Computed values

tetragonal ZrHfNi2S6 (I41md, #109) by r²SCAN+rVV10 -> enthalpy of formation -1.19 eV atom⁻¹
tetragonal VNa7O6 (P42/nnm, #134) by DFT (r2SCAN) -> enthalpy of formation -1.83 eV atom⁻¹
SnVO2 (Pnnm) by r²SCAN+U+rVV10 -> enthalpy of formation -1.85 eV atom⁻¹
orthorhombic SnCdAg2Te2Se2 (Fmm2, #42) by HSEsol -> enthalpy of formation -0.34 eV atom⁻¹
LaPd6Si3 (P4/mmm) by DFT (r2SCAN) -> enthalpy of formation -0.57 eV atom⁻¹
orthorhombic TaFeO4 (Pca21, #29) by DFT (r2SCAN) -> enthalpy of formation -2.49 eV atom⁻¹
trigonal AlNiAsSe (P3m1, #156) by r²SCAN+rVV10 -> enthalpy of formation -0.58 eV atom⁻¹
hexagonal MoSc2N4 (P63/mmc, #194) by DFT (r2SCAN) -> enthalpy of formation -1.11 eV atom⁻¹
tetragonal FeMn2LiO4 (I-42m, #121) by r²SCAN+U -> enthalpy of formation -1.95 eV atom⁻¹
monoclinic MnBaSbSe4 (C2, #5) by DFT (r2SCAN) -> enthalpy of formation -1.04 eV atom⁻¹
hexagonal Ba2O3 (P63/mmc, #194) by DFT (r2SCAN) -> enthalpy of formation -2.16 eV atom⁻¹
orthorhombic MnP by DFT (r2SCAN) -> enthalpy of formation -0.56 eV atom⁻¹; vs experimental value: formation enthalpy -96.3 kJ/mol, or -0.499 eV/atom (powder)
orthorhombic MoZrO5 (Pnma, #62) by r²SCAN+rVV10 -> enthalpy of formation -2.76 eV atom⁻¹
CuGaGe2P4 (I-4), no spin by r²SCAN+rVV10 -> enthalpy of formation -0.24 eV atom⁻¹
tetragonal MoHf3Mg (P4/nmm, #129) by DFT (r2SCAN) -> enthalpy of formation 0.01 eV atom⁻¹
SnReCl6 (P-31c) by r²SCAN+rVV10 -> enthalpy of formation -1.01 eV atom⁻¹
cubic In3MnBa (Pm-3m, #221) by DFT (r2SCAN) -> enthalpy of formation -0.32 eV atom⁻¹
YCo2Cu3 (Cmmm) by DFT-PBEsol -> enthalpy of formation -0.10 eV atom⁻¹
Mo3Fe4Si4 (Immm) by DFT (r2SCAN) -> enthalpy of formation -0.15 eV atom⁻¹
monoclinic Zn3Cu2S4 (C2, #5) by r²SCAN+rVV10 -> enthalpy of formation -0.70 eV atom⁻¹
NiScSe (I4/mmm) by r²SCAN+rVV10 -> enthalpy of formation -1.03 eV atom⁻¹
Ti2TaC (P21/m) by DFT (r2SCAN) -> enthalpy of formation -0.51 eV atom⁻¹
monoclinic Sn2PO4F (P21/c, #14) by r²SCAN+rVV10 -> enthalpy of formation -2.09 eV atom⁻¹
orthorhombic MoCoNi2O6 (Pna21, #33) by r²SCAN+U -> enthalpy of formation -1.52 eV atom⁻¹
monoclinic AuSbO (P21/m, #11), without spin polarization by r²SCAN+rVV10 -> enthalpy of formation -0.76 eV atom⁻¹
monoclinic Hf2MnCaSe6 (C2, #5) by DFT (r2SCAN) -> enthalpy of formation -1.55 eV atom⁻¹
tetragonal Au2Sr3O4 (P-421c, #114) by DFT (r2SCAN) -> enthalpy of formation -2.04 eV atom⁻¹
LaRuF7 (P21/c), no spin by r²SCAN+rVV10 -> enthalpy of formation -3.01 eV atom⁻¹
CrZn3P4 (P1) by r²SCAN+rVV10 -> enthalpy of formation -0.28 eV atom⁻¹
monoclinic TaPmBr8 (P21/c, #14) by r²SCAN+rVV10 -> enthalpy of formation -1.47 eV atom⁻¹
triclinic Cu6BiCs4SbF22 (P1, #1) by r²SCAN+U -> enthalpy of formation -2.33 eV atom⁻¹
monoclinic InPdMgSb3 (P21, #4) by r²SCAN+rVV10 -> enthalpy of formation -0.23 eV atom⁻¹